Computed values

With DFT-LDA, we obtain for spinel Cr$_2$CdSe$_4$ a volume of 21.0 Å^3/atom. When Cr2CdSe4 (Fd-3m) is measured, the volume is 22.12 Å³/atom (diffraction).

Calculations on perovskite RhLaO$_3$ with r2SCAN+D3 yield a volume of 12.4 Å^3/atom. In the lab, it shows a volume of 12.43 Å³/atom (294 K, diffraction).

With r²SCAN, we obtain for Fe3P in I-4 a volume of 11.4 Å^3/atom.

Calculations on Er$_2$Ba$_3$P$_4$S$_{16}$ in Pbcn, no. 60 with SCAN yield a volume of 24.9 Å^3/atom. In the lab, it shows a volume of 24.56 Å³/atom (293 K, diffraction).

With LAK, we obtain for α-Mg$_2$SiO$_4$ a volume of 10.3 Å^3/atom. As measured, it has a volume of 10.37 Å³/atom (diffraction).

With MS2, we obtain for Ca$_{10}$Ge$_{16}$B$_6$O$_{51}$ in Pba2, no. 32 a volume of 11.3 Å^3/atom.

Calculations on scheelite-type HfGeO$_4$ with rev-vdW-DF2 yield a volume of 10.4 Å^3/atom. As measured, HfGeO4 (I41/a) has a volume of 10.34 Å³/atom (diffraction).

With r2SCAN0, we obtain for perovskite ScNdO$_3$ a volume of 12.8 Å^3/atom. In the lab, ScNdO3 (Pnma) shows a volume of 12.91 Å³/atom (diffraction).

Calculations on B2 IrLu with RPBE yield a volume of 19.4 Å^3/atom. Measurements on IrLu (Pm-3m) find a volume of 18.50 Å³/atom (diffraction).

Calculations on scheelite-type MoSrO$_4$ in I4$_1$/a, no. 88 with PBE+D3 yield a volume of 14.7 Å^3/atom. As measured, MoSrO4 (I41/a) has a volume of 14.71 Å³/atom (diffraction).

With vdW-DF3-opt2, we obtain for C14 Os$_2$Sc a volume of 16.5 Å^3/atom.

Calculations on LaB6 in Pm-3m with GGA-PBEsol yield a volume of 10.1 Å^3/atom. Experiment gives it a volume of 10.26 Å³/atom (diffraction).

Calculations on Ta$_2$Sn$_2$O$_7$ in Fd$\bar{3}$m, no. 227 with GGA-PBEsol yield a volume of 13.6 Å^3/atom. Experiment gives it a volume of 13.08 Å³/atom (diffraction).

Calculations on Lu$_5$Ge$_3$ in P6$_3$/mcm, no. 193 with SCAN yield a volume of 22.3 Å^3/atom.

With MS2, we obtain for MgBaF$_4$ in Cmc2$_1$, no. 36 a volume of 14.5 Å^3/atom. Experiment gives MgBaF4 (Cmc21) a volume of 14.47 Å³/atom (150 K, diffraction).

With r2SCANh, we obtain for NdAlGe in I41md a volume of 22.2 Å^3/atom.

With r²SCAN, we obtain for Fe$_3$Y in R$\bar{3}$m, no. 166 a volume of 15.8 Å^3/atom.

With vdW-DF3-opt2, we obtain for ZnMn$_2$As$_2$ in P$\bar{3}$m1, no. 164 a volume of 17.4 Å^3/atom. In experiments on ZnMn2As2 (P-3m1), the volume is 19.13 Å³/atom (diffraction).

With r2SCAN+U, we obtain for Cr$_2$SiO$_4$ in Fddd, no. 70 a volume of 11.0 Å^3/atom. In experiments on Cr2SiO4 (Fddd), the volume is 10.89 Å³/atom (diffraction).

Calculations on WTe2 in Pmn21 with BLYP (remark: it relaxed far from the starting structure) yield a volume of 56.1 Å^3/atom.

With HSEsol, we obtain for orthorhombic perovskite ScTbO$_3$ a volume of 12.0 Å^3/atom. Experimentally, ScTbO3 (Pnma) has a volume of 12.39 Å³/atom (diffraction).

Calculations on α-GaAsO$_4$ with revPBE+D3 yield a volume of 13.8 Å^3/atom. Experimentally, it has a volume of 13.63 Å³/atom (293 K, diffraction).

With DFT-LDA, we obtain for alpha′-Ga$_2$S$_3$ in Cc, no. 9 a volume of 20.4 Å^3/atom. Experimentally, it has a volume of 21.34 Å³/atom (294 K, diffraction).

Calculations on magnetite (Fe$_3$O$_4$) with r2SCAN+U yield a volume of 10.7 Å^3/atom. Experiment gives it a volume of 10.57 Å³/atom (diffraction).

With RPBE, we obtain for rutile ZnF2 in P42/mnm a volume of 12.8 Å^3/atom. When it is measured, the volume is 11.56 Å³/atom (293 K, diffraction).

Calculations on A15 GaV$_3$ with r2SCAN+D4 yield a volume of 13.8 Å^3/atom.

Calculations on infinite-layer NiLaO$_2$ with vdW-DF3-opt2 yield a volume of 12.9 Å^3/atom.

Calculations on orthorhombic CrAg$_2$O$_4$ with optB86b-vdW yield a volume of 13.7 Å^3/atom. As measured, CrAg2O4 (Pnma) has a volume of 13.99 Å³/atom (diffraction).

Calculations on Sn$_2$Mn in I4/mcm, no. 140 with optB86b-vdW yield a volume of 19.6 Å^3/atom. Measurements on Sn2Mn (I4/mcm) find a volume of 19.94 Å³/atom (157 K, diffraction).

With rev-vdW-DF2, we obtain for Au$_2$Ti in I4/mmm, no. 139 a volume of 16.9 Å^3/atom. As measured, Au2Ti (I4/mmm) has a volume of 16.74 Å³/atom (diffraction).

Calculations on Ru$_2$Gd in P6$_3$/mmc, no. 194 with RPBE yield a volume of 18.5 Å^3/atom.

With HSE, we obtain for Mo$_3$K$_2$O$_{10}$ in C2/c, no. 15 a volume of 17.1 Å^3/atom. Experimentally, it has a volume of 16.02 Å³/atom (diffraction).